First-principles data

* CdGa2HfO6 in P-6m2: HSE (remark: doubtful: it includes the strain energy of another functional's geometry) ΔEf -1.74 eV atom⁻¹
* Ti2Rh2CoCuAl2 in P-4m2: GGA-PBEsol compression modulus 189 GPa
* Bi2SbSe4 in Imma: GGA-PBEsol (remark: without LO-TO splitting) highest-frequency Γ mode without LO–TO splitting 167 1/cm
* CsKI2O6 in Pm: GGA-PBEsol volume per atom 18.3 Å³ per atom
* MnCl2 in Cmc21: rVV10 maximum site-projected spin moment 4.460 μ_B
* silver zinc vanadium oxide (AgZnVO4) in I-4: GGA-PBEsol calculated band gap Eg 2.02 eV
* copper silver aluminum telluride (CuAgAl2Te4) in Ama2: vdW-DF3-opt1 (remark: doubtful: it includes the strain energy of another functional's geometry) ΔEf -0.24 eV atom⁻¹
* InGaSTe in Ima2: PET-OMat-S (machine-learned potential) (remark: without LO-TO splitting) highest-frequency Γ mode without LO–TO splitting 273 1/cm
* Au3PS4 in P-43m: vdW-DF-cx (remark: without LO-TO splitting) highest-frequency Γ mode without LO–TO splitting 405 1/cm
* Mo3Co2Cu3 intermetallic in R32, lattice parameters set to Mo3Rh2Cu3 values: r²SCAN C13 89.77 GPa, C33 318.5 GPa, C44 30.67 GPa, maximum site-projected spin moment 1.506 μ_B, Poisson's ratio νH in the Hill approximation 0.337, polycrystalline longitudinal sound velocity 4.837 km s⁻¹
* zirconium platinum antimonide (ZrPtSb) in Pnma: PET-OMat-S (machine-learned potential) polycrystalline shear modulus in the Voigt-Reuss-Hill approximation 39.91 GPa, VRH-averaged elastic modulus E 109.6 GPa, Poisson's ratio νH in the Hill approximation 0.373, polycrystalline longitudinal sound velocity 4.173 km s⁻¹, aggregate shear-wave velocity VS 1.880 km s⁻¹, Debye temperature derived from elastic moduli 232.6 K
* LaMn2SiGeC in P4mm: PET-OMat-S (machine-learned potential) polycrystalline shear modulus in the Voigt-Reuss-Hill approximation 95.61 GPa, VRH-averaged elastic modulus E 234.7 GPa, C11 274.6 GPa, C12 114.0 GPa, C13 79.26 GPa, C33 214.1 GPa
* IrCu2Al4 intermetallic in Cmmm: BEEF-vdW ΔEf -0.45 eV atom⁻¹
* tetragonal BaCu2S2, +0.75% axial strain in the [110] direction: PET-MAD-S 1.6 (machine-learned potential) (remark: without LO-TO splitting) highest-frequency Γ mode without LO–TO splitting 296 1/cm
* AgH4C2N3Te2 in P21/c: LDA calculated minimum vertical band gap 2.121 eV
* MoSi2-type Ti2Pd in I4/mmm, +0.75% shear strain between [100] and [001]: r²SCAN density of electronic states g(E) within roughly 0.2 eV on either side of the Fermi level 0.590 states/eV per atom, mean Fermi speed 4.500 10⁵ m/s, strain energy Es 0.264 meV atom⁻¹, shear stress component 0.669 GPa
* copper zinc tin sulfide (Cu2ZnSnS4) in Aem2: PET-OMat-S (machine-learned potential) ΔEf -0.40 eV atom⁻¹; vs observed: Cu2ZnSnS4 (I-4): formation enthalpy = -468 kJ/mol, or -0.606 eV per atom (at 298 K, by reaction calorimetry from simple sulphides)
* MnFeCd intermetallic in Pnma: N12 (remark: doubtful: it includes the strain energy of another functional's geometry) ΔEf 0.41 eV atom⁻¹
* Mo3Ru3AgAl in Pmm2, +1.5% shear strain between [010] and [001]: WC calculated band gap Eg 0.00 eV
* Cr4Al3 intermetallic in I4/mmm, -1.6% isotropic strain within the (001) plane: r²SCAN (remark: doubtful) a 2.945 Å, unit-cell edge length c 21.23 Å, calculated density 5.212 g cm⁻³, mean nearest-neighbour distance 2.521 Å, shortest bond length from Al to its first coordination sphere 2.561 Å, largest Al–ligand distance in the first coordination shell 3.281 Å
* Ag4SiCO6 in Pm: HSE calculated minimum vertical band gap 2.205 eV
* Al3N2As in I-4m2, under biaxial strain of +1.5% in the (001) plane, other dimensions fixed: r2SCAN+D4 calculated band gap Eg 0.00 eV
* Ti5Ru3 in P4/mmm: PET-OMAD-S (machine-learned potential) C44 77.05 GPa, Poisson's ratio νH in the Hill approximation 0.280, polycrystalline longitudinal sound velocity 6.039 km s⁻¹, aggregate shear-wave velocity VS 3.339 km s⁻¹, Debye temperature derived from elastic moduli 453.3 K
* yttrium lead boride (Y3PbB) in Pm-3m: PET-OMat-S (machine-learned potential) compression modulus 62 GPa